Crystal & Symmetry & Case & Functional & Remark & Result & experimental value \\
\hline
sulvanite-type copper tantalum selenide & - & -1.5% [111] uniaxial strain, lateral dimensions fixed & TASK & - & theoretical direct band gap 2.425 eV & - \\
hexagonal Cl1 N1 Zr2 & #187 & +1.2% isotropic strain within the (0001) plane & DFT (LDA) & - & D(E) averaged from about 0.2 eV below to about 0.2 eV above E_F 0.405 states/eV per atom; average v_F 3.755 10⁵ m/s & - \\
tetragonal C1 Cr2 Hf1 N2 & #139 & [110], [001] shear strain component = +4.5% & DFT-PBE & not the ground state & D(E) averaged from about 0.2 eV below to about 0.2 eV above E_F 0.570 states/eV per atom; spin polarization P close to the Fermi level 59.22 %; maximum spin magnetic moment on a single atom 2.501 μB; energy difference ΔE with respect to the unstrained lattice 8.219 meV atom⁻¹; σ_shear 5.537 GPa & - \\
CoPdF4 & Cmmm & +1% biaxial strain in the (001) plane & DFT-PBE & - & maximum first-shell bond length around fluorine 2.247 Å; strain perpendicular to the (001) plane -1.118 % & - \\
monoclinic B3 Ga1 N2 P2 & #8 & -2% isotropic strain within the (001) plane & GFN1-xTB (tight binding) & - & D(E) averaged from about 0.4 eV below to about 0.4 eV above E_F 0.122 states/eV per atom & - \\
tetragonal Ba1 O2 Pb1 & #123 & - & DFT-PBE & - & elastic tensor component C13 47.02 GPa; elastic tensor component C33 145.6 GPa; elastic tensor component C44 35.20 GPa & - \\
Ti2CCl2 & P-3m1 & - & rVV10 & without LO-TO splitting & maximum zone-center phonon frequency (no LO-TO splitting) 583 cm^-1 & - \\
cubic bismuth monotelluride & #225 & +1% isotropic strain within the (110) plane & PET-OMAD-S (machine-learned potential) & - & lowest ω_opt(Γ) (< 0 if imaginary) 100.7 cm^-1 & - \\
trigonal C2 Si1 Zr1 & #156 & - & PET-OMAD-S (machine-learned potential) & - & lowest ω_opt(Γ) (< 0 if imaginary) 12.45 cm^-1 & - \\
Sb2Se2Te & R-3m & +2% biaxial strain in the (0001) plane & PET-OMAD-S+D3(BJ) (machine-learned potential) & - & mean atomic volume 26.6 Å³ per atom & unstrained Sb2Se2Te (R3m): volume 28.79 Å³/atom (diffraction) \\
Al6 S1 Se5 & - & atomically thin sheet, +2% in-plane biaxial strain & DFT-PBEsol & - & theoretical direct band gap 1.921 eV & - \\
Na3PS4 & I-43m & +4.5% uniaxial strain along [111] & DFT-PBEsol & - & energy difference ΔE with respect to the unstrained lattice 0.656 meV atom⁻¹; σ_uniaxial (tensile > 0) 0.301 GPa & - \\
hexagonal trilithium bismuthide & #194 & - & HSE06@PBE & - & theoretical VBM–CBM gap 0.81 eV & Li3Bi (Fm-3m): band gap 0.7 eV (thermal gap) \\
VNbN2 & P-3m1 & - & DFT-PBEsol & - & formation energy -1.17 eV atom⁻¹ & - \\
cubic potassium metaniobate & - & +1.5% isotropic strain within the (001) plane & LAK & - & mean atomic volume 13.7 Å³ per atom & unstrained KNbO3 (P4mm): volume 12.98 Å³/atom (diffraction) \\
TiWO5 & Amm2 & +3.6% biaxial strain in the (001) plane & DFT-PBEsol & - & energy difference ΔE with respect to the unstrained lattice 50.32 meV atom⁻¹; average in-plane stress (tensile positive) 16.48 GPa & - \\